Computed values

Ti2PdSi2 [Immm]
functional: PBEsol
remark: without LO-TO splitting
highest zone-center phonon: 508 cm-1

PtGaGe [F4̄3m]
functional: PET-OMAD-S (machine-learned potential)
remark: without LO-TO splitting
highest zone-center phonon: 166 cm-1

BaAgAuF₆ [C2]
functional: SevenNet-0 (machine-learned potential)
remark: without LO-TO splitting
highest zone-center phonon: 539 cm-1

CoPt₂Cu [Pmmm]
functional: HISS
remark: without LO-TO splitting
highest zone-center phonon: 224 cm-1

PtTe [P6₃/mmc]
functional: CHGNet 0.3.0 (machine-learned potential)
remark: without LO-TO splitting
highest zone-center phonon: 93 cm-1
experimental value: PtTe (R-3m): highest zone-centre phonon = 185.1 cm⁻¹ (film, Raman)

Sr2BiSbO6 [R-3]
functional: vdW-DF
remark: without LO-TO splitting
highest zone-center phonon: 580 cm-1

NaLiH₄O₂BrI [Pm]
functional: PBEsol
remark: without LO-TO splitting
highest zone-center phonon: 3345 cm-1

WSSe [P3m1]
functional: r2SCAN+D3(BJ)
remark: without LO-TO splitting
highest zone-center phonon: 432 cm-1
experimental value: WSSe (P3m1): highest zone-centre phonon = 422 cm⁻¹ (film, 1 layer, 10 K, Raman)

CdPdAu₆ [I4/mmm], at 4 GPa
functional: PET-OMat-S (machine-learned potential)
remark: without LO-TO splitting
highest zone-center phonon: 160 cm-1

La₅TiIn₂N₂ [I4/mmm]
functional: PBEsol
remark: without LO-TO splitting
highest zone-center phonon: 492 cm-1

Al3Ga2Sb2As3 [Cm], +1% biaxial strain in the (001) plane
functional: PBEsol
remark: without LO-TO splitting
highest zone-center phonon: 344 cm-1

L10 manganese aluminum, +1% uniaxial strain along [100]
functional: BEEF-vdW
remark: without LO-TO splitting
highest zone-center phonon: 330 cm-1